{"formula": "TiMoSi4", "sg": "Amm2, #38", "xc": "GGA-PBEsol", "volume per atom [Å^3/atom]": 13.8}
{"formula": "Zr2FePd3", "sg": "R-3m, #166", "xc": "GGA-PBEsol", "ΔEf [eV atom⁻¹]": -0.43}
{"formula": "ZrVSiGe", "sg": "Pmm2", "case": "+1.2% biaxial strain in the (001) plane", "xc": "rSCAN", "computed band-gap energy [eV]": 0.00}
{"formula": "chromium monosilicide", "sg": "P63/mmc, #194", "case": "spins alternating (0001) planes", "xc": "r²SCAN", "maximum spin magnetic moment on a single atom [μB]": 2.405}
{"formula": "EuSrO2", "sg": "P2/m, #10", "xc": "r²SCAN", "net spin moment [μB/atom]": 1.75}
{"formula": "caesium auride", "sg": "Pm-3m, #221", "case": "-2.25% uniaxial strain along [111]", "xc": "LDA", "average electron effective mass [m_0]": 0.18}
{"formula": "KTi2TaO6", "sg": "P4mm, #99", "case": "at 5 GPa", "xc": "AM05", "remark": "not the ground state", "net spin moment [μB/atom]": 0.14}
{"formula": "TaNbAsP", "sg": "Imm2, #44", "case": "-2% biaxial strain in the (001) plane", "xc": "PET-MAD-S 1.6 (machine-learned potential)", "E_strained − E_unstrained [meV/atom]": 13.64, "average in-plane stress (tensile positive) [GPa]": -6.666}
{"formula": "FeCoPtNi", "sg": "Pmmm", "case": "+0.75% biaxial strain in the (001) plane", "xc": "EAM (force field)", "E_strained − E_unstrained [meV/atom]": 0.437, "average in-plane stress (tensile positive) [GPa]": 0.800}
{"formula": "Cu3Au-type MnPt3", "xc": "GGA-PBE", "net spin moment [μB/atom]": 1.06, "experimental value": "saturation moment per atom 1.01 μB (Cu3Au type, 0 K, ordered state)"}
{"formula": "SnSi11", "sg": "Cm", "case": "at 8 GPa", "xc": "r²SCAN", "distance from tin to the furthest atom in its first coordination sphere [Å]": 2.497, "change in cell volume [%]": -8.313}
{"formula": "SrBiSbO6", "sg": "P312", "case": "at 15 GPa", "xc": "GGA-PBEsol", "change in cell volume [%]": -13.13}
{"formula": "niobium disulphide", "case": "2D sheet", "xc": "WC", "average DOS within approximately ±0.2 eV of the Fermi level [states/eV per atom]": 0.625}
{"formula": "BaLaBiCl8", "sg": "C2", "case": "+2% uniaxial strain along [010]", "xc": "PET-OMat-S+D3(BJ) (machine-learned potential)", "E_strained − E_unstrained [meV/atom]": 2.015, "uniaxial stress σ (positive in tension) [GPa]": 1.217}
{"formula": "NiCoAl", "sg": "F-43m, #216", "case": "-2.25% biaxial strain in the (001) plane, other dimensions held", "xc": "GGA-PBE", "⟨dNN⟩ [Å]": 2.342, "smallest first-neighbour distance of nickel [Å]": 2.342, "distance from nickel to the furthest atom in its first coordination sphere [Å]": 2.342}
{"formula": "ordered GeS0.125Se0.875", "sg": "Pm, #6", "case": "+2.4% uniaxial strain along [010], other dimensions held", "xc": "rev-vdW-DF2", "E_strained − E_unstrained [meV/atom]": 3.347, "uniaxial stress σ (positive in tension) [GPa]": 1.956}
{"formula": "tetragonal BaTiO3", "sg": "P4mm", "case": "+1% uniaxial strain along [001]", "xc": "GGA-PBEsol", "remark": "doubtful", "mh* (harmonic average over directions) [m_0]": 1.244}
{"formula": "InAl2Sb3", "sg": "P3m1, #156", "xc": "r²SCAN", "volume per atom [Å^3/atom]": 31.3}
{"formula": "Co5Pd", "sg": "Amm2, #38", "case": "+1.5% biaxial strain in the (001) plane", "xc": "GGA-PBEsol", "average DOS within approximately ±0.4 eV of the Fermi level [states/eV per atom]": 0.985, "spin polarisation in the vicinity of the Fermi level [%]": -64.36, "maximum spin magnetic moment on a single atom [μB]": 1.748, "average in-plane stress (tensile positive) [GPa]": 5.835}
{"formula": "alpha-lithium metaborate", "xc": "GLLB-SC", "mh* (harmonic average over directions) [m_0]": 2.269}
{"formula": "NbCrSi", "sg": "P-62m, #189", "xc": "GGA-PBE", "ΔEf [eV atom⁻¹]": -0.51}
{"formula": "WO3", "sg": "Pm-3m", "xc": "GGA-PBEsol", "GH [GPa]": 130.7, "E_Hill [GPa]": 333.4, "elastic stiffness coefficient c11 [GPa]": 649.9, "elastic stiffness coefficient c12 [GPa]": 45.83, "elastic stiffness coefficient c44 [GPa]": 68.69}
{"formula": "ordered NiGe0.25Si0.75", "sg": "R3, #146", "xc": "GGA-PBEsol", "remark": "without LO-TO splitting", "ω_max(Γ) [cm⁻¹]": 372}
{"formula": "NbMo", "sg": "Cmmm", "xc": "WC", "average DOS within approximately ±0.4 eV of the Fermi level [states/eV per atom]": 0.662}
{"formula": "Rb2N2O3Se2S", "sg": "Pm, #6", "case": "-0.8% biaxial strain in the (001) plane", "xc": "MACE-MPA-0+D3(BJ) (machine-learned potential)", "E_strained − E_unstrained [meV/atom]": 0.254, "average in-plane stress (tensile positive) [GPa]": -0.218}
{"formula": "KMgP", "sg": "P4/nmm", "xc": "GW (G0W0 from PBE)", "computed band-gap energy [eV]": 2.73}
{"formula": "Ni2Pt2GeSi3", "sg": "Pm, #6", "case": "at 5 GPa", "xc": "GGA-PBEsol", "average DOS within approximately ±0.4 eV of the Fermi level [states/eV per atom]": 0.273}
{"formula": "CuAsS2", "sg": "P-4m2", "xc": "GGA-PBEsol", "ρ [g/cm³]": 4.469, "⟨dNN⟩ [Å]": 2.345, "lattice parameter a [Å]": 4.194, "unit-cell edge length c [Å]": 4.279, "S-site bond length averaged over the 4 nearest neighbours [Å]": 2.355}
{"formula": "FeSb2S4", "sg": "Pnma, #62", "case": "at 3 GPa", "xc": "r²SCAN", "remark": "doubtful", "volume per atom [Å^3/atom]": 19.2, "experimental value": "FeSb2S4 (Pnma) at ambient pressure: volume 21.77 Å³/atom (diffraction)"}
{"formula": "GaAl3P3As", "sg": "R3m, #160", "case": "+3% uniaxial strain along [0001]", "xc": "GGA-PBEsol", "volume per atom [Å^3/atom]": 21.3}
{"formula": "ordered Ga0.5Al0.5Bi", "sg": "P3m1, #156", "xc": "WC", "ΔEf [eV atom⁻¹]": 0.09}
{"formula": "Al2PCl2Br", "sg": "P2/m, #10", "xc": "PBE+D3(BJ)", "average electron effective mass [m_0]": 0.56}